{"compound": "Al4CoRh2Ir", "space_group": "R-3m", "method": "DFT (LDA)", "remark": "doubtful: it includes the strain energy of another functional's geometry", "heat of formation [eV per atom]": -0.92}
{"compound": "Mn3MoTe4", "space_group": "P-43m", "method": "DFT-PBEsol", "remark": "doubtful", "total magnetic moment per atom [Bohr magnetons per atom]": 1.20}
{"compound": "GeSb4S7", "space_group": "P-3m1", "method": "r²SCAN+rVV10", "directionally averaged hole effective mass (harmonic mean) [m_0]": 0.574}
{"compound": "PdIn2Br4Cl2", "space_group": "I4/mmm", "system": "-1.5% uniaxial strain along [001]", "method": "DFT-PBEsol", "theoretical VBM–CBM gap [eV]": 0.00}
{"compound": "C18H12ClN3O3", "space_group": "P-1", "system": "at 8 GPa", "method": "MS0", "theoretical VBM–CBM gap [eV]": 2.15}
{"compound": "CdAg7", "space_group": "Fmmm", "method": "DFT (r2SCAN)", "near-Fermi-level density of states (DOS, window half-width ≈ 0.2 eV) [states/eV per atom]": 0.258, "arithmetic mean of the Voigt and Reuss shear moduli [GPa]": 27.98, "Hill-averaged Young's modulus [GPa]": 76.75, "ν_VRH": 0.371, "aggregate compressional wave velocity VP [km/s]": 3.657, "polycrystalline transverse sound velocity [km/s]": 1.654}
{"compound": "CaIr2Pb7", "space_group": "I4/mmm", "system": "on the lattice of CaIr2In7", "method": "r²SCAN+rVV10+SOC", "near-Fermi-level density of states (DOS, window half-width ≈ 0.2 eV) [states/eV per atom]": 0.398}
{"compound": "cubic hafnium(IV) nitride", "space_group": "I-43d", "system": "biaxial ε∥ = -3%, (110) plane", "measured": "unstrained Hf3N4 (I-43d): volume 10.75 Å³/atom (diffraction)", "method": "DFT (r2SCAN)", "cell volume per atom [Å³/atom]": 10.5}
{"compound": "C4H10Te", "space_group": "P1", "method": "optB88-vdW", "electron effective mass [m_0]": 0.83}
{"compound": "MgCd2Hg2Te5", "space_group": "C2/m", "system": "at 4 GPa", "method": "OFR2", "near-Fermi-level density of states (DOS, window half-width ≈ 0.2 eV) [states/eV per atom]": 0.416}
{"compound": "Sr2SnPtO6", "space_group": "Fm-3m", "method": "DFT-PBEsol", "aggregate compressional wave velocity VP [km/s]": 6.040, "polycrystalline transverse sound velocity [km/s]": 3.338, "Debye temperature derived from elastic moduli [K]": 472.5}
{"compound": "Pb2CaNBi", "space_group": "P4/mmm", "method": "DFT-PBEsol", "near-Fermi-level density of states (DOS, window half-width ≈ 0.2 eV) [states/eV per atom]": 0.380}